Calculated properties

rhombohedral BaO3Ti (#160) by r2SCAN (remark: doubtful: two programs disagree under PBEsol) -> static dielectric constant ε_0 39; vs experimental value: static permittivity 500 (trigonal perovskite, 173 to 203 K, approximate, below 100 MHz)
Sc2Se3 (#167) by PBEsol (remark: doubtful) -> static dielectric constant ε_0 26
ordered Na0.25Li0.75Cl (#44) by PBEsol -> static dielectric constant ε_0 11
Cs2I4Se (#139) by r2SCAN -> static dielectric constant ε_0 7
ordered Mg0.4Cd0.6Se (#119), biaxial ε_∥ = +0.5%, (001) plane by PBEsol (remark: doubtful) -> static dielectric constant ε_0 9
AgI6LiPb2 (#146), 8 GPa by PBEsol -> static dielectric constant ε_0 15
Al4PAs3 (R3m) by PBEsol -> static dielectric constant ε_0 11
ZnIn2HfO6 (R3), on the lattice of ZnIn2GeO6 by PBEsol -> static dielectric constant ε_0 14
Sr4CaS5 (I4/mmm) by PBEsol -> static dielectric constant ε_0 12
Ba3O5Si (#215) by r2SCAN+D4 -> static dielectric constant ε_0 14
La2Hf2O7 (C2/m) by r2SCAN+D3(BJ)-ATM -> static dielectric constant ε_0 11; vs experimental value: La2Hf2O7 (amorphous): static permittivity 18 (approximate, MBD film on Si)
PdRb2S2 (#71) by PBEsol -> static dielectric constant ε_0 9
Ba2LaNbO6 (#12), ε_[010] = +2%, uniaxial by r2SCAN+D3(BJ) -> static dielectric constant ε_0 53; vs experimental value: unstrained Ba2LaNbO6 (C2/m): static permittivity 45 (Hakki-Coleman resonator)
Ca3MoO6 (#146) by r2SCAN -> static dielectric constant ε_0 17
Cl2Cs2I2Sn (#139) by PBEsol (remark: doubtful: two programs disagree under PBEsol) -> static dielectric constant ε_0 25
BiCs2F5O (#107), lattice parameters set to Cs2VOF5 values by r2SCAN -> static dielectric constant ε_0 5